At the GGA-PBE level, Ge2ZrTiO6 in P4/mmm (at 2 GPa) shows a dilatation ΔV/V of -1.190 %.
According to GGA-PBEsol, MnCoP (manganese cobalt phosphide) in P-62m has a density of 7.389 g/cm³, a ⟨dNN⟩ of 2.245 Å, an a-axis lattice constant of 5.769 Å, a c-axis length of 3.388 Å and an avg. NN distance at the Co site (4 neighbors) of 2.214 Å.
At the MACE-MPA-0 (machine-learned potential) level, Al2CoCu intermetallic in P4/mmm shows a softest optical mode frequency at q = 0 (negative if unstable) of 132.1 cm^-1.
At the GGA-PBEsol level, Ba2PCl in R-3m (+1.6% uniaxial strain along [11-20], other dimensions held) shows a softest optical mode frequency at q = 0 (negative if unstable) of 72.14 cm^-1.
According to r²SCAN, Ba3HfZr2O9 (barium hafnium zirconium oxide) in P4/mmm has an atomic volume of 15 Å^3/atom.
At the WC level, Sn2ZrTiO6 (tin zirconium titanium oxide) in P4mm shows a reciprocal of the direction-averaged inverse hole effective mass of 0.449 m_e.
At the GFN1-xTB (tight binding) level, CuPt-type InGaP2 (+3% biaxial strain in the (0001) plane, other dimensions held) shows an energy relative to the unstrained structure of 20.61 meV per atom and an average of the two in-plane principal stresses (tension taken as positive) of 4.248 GPa.
According to GGA-PBE, NiPd intermetallic in P-6m2 has an atomic volume of 13 Å^3/atom.
At the GGA-PBE level, Ba3CaCl8 (barium calcium chloride) in Pm-3m shows a CBM effective mass of 0.59 m_e.
According to optB86b-vdW, MoReS2Se2 in P3m1 has a density of states N(E) averaged over approximately EF ± 0.2 eV of 0.483 states/eV per atom.
According to rVV10, AlBN2 in Pmm2 (at 3 GPa) has a reciprocal of the direction-averaged inverse hole effective mass of 1.437 m_e.
According to GGA-PBEsol, TaNb2AsO10 in Pm (at 12 GPa) has an atomic volume of 12 Å^3/atom.
According to GGA-PBEsol, Be2MgZn2O5 in Cm (+3% biaxial strain in the (001) plane, other dimensions held) (remark: doubtful) has a reciprocal of the direction-averaged inverse hole effective mass of 1.757 m_e.
According to GFN1-xTB (tight binding), a freestanding sheet of W2SSe3 (+1% uniaxial strain in its plane, at right angles to a shortest lattice vector) has a calculated smallest valence-to-conduction band gap at the same k-point of 2.011 eV.
According to GGA-PBEsol, Li4TaCo3O8 (lithium tantalum cobalt oxide) in R-3m (-1.5% uniaxial strain along [0001]) has a mean strain normal to the load axis of 0.309 %.
According to rVV10, Mn2PdAu intermetallic in Fm-3m (remark: not the ground state) has a formation energy per atom of 0.0 eV/atom.
At the LDA level, C2SiN4 in Pm shows a calculated electronic band gap of 2.5 eV.
According to PBE+D3, HgZn5S6 (mercury zinc sulfide) in P3m1 has a reciprocal of the direction-averaged inverse hole effective mass of 0.519 m_e.
At the rev-vdW-DF2 level, Ge4OS3 in Pm (-1.6% uniaxial strain along [010]) shows an energy relative to the unstrained structure of 1.150 meV per atom and a stress along the uniaxial loading direction (positive for tension) of -1.192 GPa.
According to r²SCAN, Ge3Si3N8 in P31c has a reciprocal of the direction-averaged inverse hole effective mass of 1.398 m_e.
At the LDA level, TiPt3S4Se4 in P2/m (remark: doubtful: it includes the strain energy of another functional's geometry) shows a formation energy per atom of -0.6 eV/atom.
According to r²SCAN, CaPd intermetallic in Pm-3m (on the lattice of CaHg) has a density of states N(E) averaged over approximately EF ± 0.2 eV of 0.373 states/eV per atom.
According to PBE+D3(BJ), V3S4Se2 in P-3m1 (+1% uniaxial strain along [11-20]) (remark: doubtful) has a magnetic moment per atom of 0.2 Bohr magnetons per atom.
According to r²SCAN, a sheet of SnGeS2 (on the lattice of SnGeSe2) (remark: doubtful) has a conduction band minimum below the vacuum level of 3.6 eV.
According to SevenNet-0 (machine-learned potential), VSn3S7Te in R3m has an elastic tensor component C44 of 13.95 GPa, a ν_VRH of 0.306, a polycrystalline P-wave velocity of 3.407 km/s, a polycrystalline shear wave velocity of 1.801 km/s and a θD from the mean sound velocity of 207.1 K.
According to GGA-PBEsol, HfVO4 (hafnium vanadium oxide) in Cmmm has a magnetic moment per atom of 0.2 Bohr magnetons per atom.
According to SevenNet-0 (machine-learned potential), Ga2ScAlO6 (gallium scandium aluminum oxide) in R3 (R3 order with 88% unlike pairs) has an energy difference ΔE with respect to the R3 arrangement having 75% dissimilar-atom pairs of 2.368 meV per atom.
At the GGA-PBE level, WN2 (tungsten nitride) in Fd-3m (+3% uniaxial strain along [001]) shows a density of 4.445 g/cm³, a ⟨dNN⟩ of 1.860 Å, a shortest center-to-vertex distance in the W coordination polyhedron of 1.860 Å, a largest W–ligand distance in the first coordination shell of 1.860 Å and a mean strain normal to the load axis of -1.270 %. Experimentally, unstrained WN2 (phase not stated) has a density of 7.7 g/cm³ (298 K).
At the GGA-PBE level, Ti4TeSe3 in P-6m2 shows a softest optical mode frequency at q = 0 (negative if unstable) of 93.83 cm^-1.
According to GGA-PBE, rock-salt GaN has a ν_VRH of 0.226, a polycrystalline P-wave velocity of 7.432 km/s, a polycrystalline shear wave velocity of 4.422 km/s and a θD from the mean sound velocity of 682.2 K. Experiment gives GaN (P63mc) a Poisson's ratio of 0.18 (single crystal, 298 K), a longitudinal speed of sound of 7.8 km/s (from the single-crystal elastic constants), a transverse speed of sound of 4.444 km/s (single crystal, average of measured single-crystal elastic constants) and a Debye temperature of 600 K (298 K).
At the LDA level, NbSnS3Se in P3m1 (remark: doubtful: it includes the strain energy of another functional's geometry) shows a formation energy per atom of -0.7 eV/atom.
According to Tersoff (force field), α-quartz SiO2 (remark: without LO-TO splitting) has a highest-frequency Γ mode without LO–TO splitting of 1228 cm^-1. In experiments on it, the highest zone-centre phonon is 1157 cm⁻¹ (1.5 K, infrared reflectivity fit).